{"compound": "Nb2Re2S7Te", "space_group": "Pm", "system": "+1% uniaxial strain along [010]", "method": "rVV10", "remark": "doubtful: two programs disagree under rVV10", "mean electron effective mass [m_e]": 2.65}
{"compound": "Zn2PbS3", "space_group": "P3m1", "method": "DFT-LDA", "remark": "doubtful: it includes the strain energy of another functional's geometry", "formation energy [eV/atom]": -0.63}
{"compound": "GaInO3", "space_group": "C2/c", "experiment": "GaInO3 (P63/mmc): volume = 11.42 Å³/atom (diffraction)", "method": "HSE06 hybrid DFT", "volume [Å³/atom]": 12.3}
{"compound": "ZrNbN", "space_group": "P4/nmm", "method": "PET-OMat-S (machine-learned potential)", "lowest optical phonon at the zone centre (negative if imaginary) [cm⁻¹]": 129.1}
{"compound": "U2PtC2", "space_group": "I4/mmm", "method": "DFT (PBEsol)", "density [g/cm³]": 15.40, "mean distance to the nearest neighbour [Å]": 2.159, "lattice constant a [Å]": 3.481, "lattice constant c [Å]": 12.37, "mean distance from the Pt site to its 2 nearest neighbours [Å]": 2.086}
{"compound": "Li8Pt", "space_group": "I4/mmm", "method": "BEEF-vdW", "computed band gap [eV]": 0.00}
{"compound": "PtPdSe3S", "space_group": "P-1", "system": "P-1 order with 42% unlike pairs", "method": "r2SCAN-L", "remark": "doubtful: it includes the strain energy of another functional's geometry", "energy relative to the Cm order [meV/atom]": 1.512}
{"compound": "Zr2TiV6Mn3", "space_group": "Immm", "system": "-0.5% uniaxial strain along [001]", "method": "HSE06 hybrid DFT", "volume [Å³/atom]": 14.0}
{"compound": "LaIrSi", "space_group": "P213", "system": "at 1 GPa", "experiment": "LaIrSi (P213) at ambient pressure: volume = 21.47 Å³/atom (diffraction)", "method": "r2SCAN meta-GGA", "volume [Å³/atom]": 21.8}
{"compound": "TaHf5C6", "space_group": "C2/m", "method": "DFT (PBEsol)", "density of states within about 0.4 eV of the Fermi level [states/eV per atom]": 0.173}
{"compound": "In2PdNi", "space_group": "Pmm2", "system": "-0.5% biaxial strain in the (001) plane", "method": "GAM", "volume [Å³/atom]": 17.2}
{"compound": "InSbSTe2", "space_group": "Imm2", "method": "AM05", "density of states within about 0.2 eV of the Fermi level [states/eV per atom]": 0.481}
{"compound": "C4H12Br4CuN2", "space_group": "C2/c", "method": "PBEsol+D3(BJ)", "computed band gap [eV]": 0.47}
{"compound": "BaCaMnO4", "space_group": "I4mm", "system": "+1.5% uniaxial strain along [001], other dimensions held", "method": "HSE06 hybrid DFT", "remark": "doubtful", "hole mass (harmonic mean over directions) [m_e]": 1.133}
{"compound": "MnLi4Te4", "space_group": "I-42m", "method": "AM05", "remark": "doubtful: it includes the strain energy of another functional's geometry", "formation energy [eV/atom]": -0.51}
{"compound": "Zn2Nb3", "space_group": "I4/mmm", "method": "PET-MAD-S 1.6 (machine-learned potential)", "formation energy [eV/atom]": 0.00}
{"compound": "YHgPb", "space_group": "P63mc", "method": "DFT (PBEsol)", "density of states within about 0.2 eV of the Fermi level [states/eV per atom]": 0.379}
{"compound": "Al3CuPt4", "space_group": "P2/m", "method": "EAM (force field)", "remark": "doubtful: it relaxed to a cell whose proportions differ from the given one's by over 8%", "volume [Å³/atom]": 14.6}
{"compound": "RbBaCl3", "space_group": "P4/mbm", "method": "HSE06 hybrid DFT", "computed band gap [eV]": 5.89}
{"compound": "Pb3SnSeTe2S", "space_group": "Pmm2", "system": "Pmm2 order with 62% unlike pairs", "method": "PET-OMat-S (machine-learned potential)", "volume [Å³/atom]": 32.7}
{"compound": "Pt3CuRh", "space_group": "I4mm", "method": "HSE06 hybrid DFT", "density of states within about 0.2 eV of the Fermi level [states/eV per atom]": 0.397}
{"compound": "Ag3La3Si2Ge", "space_group": "P-62m", "system": "on the lattice of Gd3Ag3Si2Ge", "method": "r2SCAN meta-GGA", "bulk modulus [GPa]": 118}
{"compound": "Cu2PbTe3", "space_group": "Imm2", "system": "at 2 GPa", "method": "optB86b-vdW", "density of states within about 0.2 eV of the Fermi level [states/eV per atom]": 0.519}
{"compound": "Mn3Si (trimanganese silicide)", "space_group": "Pm-3n", "system": "spins ferromagnetic", "experiment": "Mn3Si (cubic, Fm-3m): density = 6.6 g/cm³", "method": "DFT (PBEsol)", "lattice constant a [Å]": 4.409, "density [g/cm³]": 7.473, "mean distance to the nearest neighbour [Å]": 2.270}